At the r²SCAN level, orthorhombic MoCoRh₅Pb [No. 47] shows a density of 12.57 g/cm³, a mean distance to the nearest neighbour of 2.650 Å, a lattice constant a of 3.796 Å, a lattice constant b of 5.480 Å, a lattice constant c of 5.566 Å and a mean distance from the Pb site to its 12 nearest neighbours of 2.783 Å.
At the SevenNet-0 (machine-learned potential) level, orthorhombic TiMoAuAl [No. 47] shows a bulk modulus of 154 GPa.
At the rMS-RPBEl level, cubic YCu₂In [No. 225] (on the lattice of HfCu2In) shows a density of states within about 0.2 eV of the Fermi level of 0.298 states/eV per atom and a mean Fermi velocity of 7.139 10⁵ m/s.
At the optPBE-vdW level, monoclinic ordered Cs₀.₅Rb₀.₅H₂N [No. 6] shows a volume of 17.1 Å³ per atom.
According to r²SCAN, rhombohedral ordered Mg₀.₅Cd₀.₅S [No. 160] (-1.5% biaxial strain in the (0001) plane) has an energy relative to the unstrained cell of 3.806 meV/atom and a mean in-plane stress, positive in tension of -1.607 GPa.
At the r²SCAN level, half-Heusler MgPtSb [No. 216] (+0.5% biaxial strain in the (110) plane) (remark: without LO-TO splitting) shows a highest zone-center phonon frequency of 239 cm⁻¹.
At the r2SCAN+D3(BJ)-ATM level, tetragonal zinc orthosilicate [No. 121] shows a mean electronic relative permittivity of 3.033, a long-wavelength refractive index (mean over directions) of 1.742 and a birefringence (extraordinary less ordinary index) of -0.011. Experimentally, Zn2SiO4 (willemite) has a refractive index of 1.691 (natural mineral). Experimentally, Zn2SiO4 (willemite, R-3) has a size of the birefringence of 0.03 (at 589 nm).
At the LDA level, tetragonal NbPd₂Al [No. 123] (at 8 GPa) shows a lowest optical phonon at the zone centre (negative if imaginary) of 128.1 cm⁻¹.
At the MACE-MPA-0 (machine-learned potential) level, rhombohedral Na₂SnTeO₆ [No. 146] (-1% uniaxial strain along [0001]) shows a volume of 13.5 Å³ per atom. Experimentally, unstrained Na2SnTeO6 (P21/c) has a volume of 11.35 Å³/atom (diffraction).
According to GGA-PBEsol, CuPdAg4 [C2/m] (remark: without LO-TO splitting) has a highest zone-center phonon frequency of 206 cm⁻¹.
At the TASK level, monoclinic W₃Te₅Se [No. 8] (on the lattice of W3Te5S) shows a calculated band gap of 1.30 eV.
According to optB88-vdW, In3YSb2Te6 [Cm] (remark: doubtful: it includes the strain energy of another functional's geometry) has an energy of mixing from InYTe2 and InSbTe2 in the R3m structure of 8.342 meV/atom.